{"compound": "ZnMoO4", "space_group": "P2/c", "method": "PET-OMAD-S (machine-learned potential)", "atomic volume [A^3/atom]": 10.8, "observed": "ZnMoO4 (P-1): volume 14.27 Å³/atom (diffraction)"}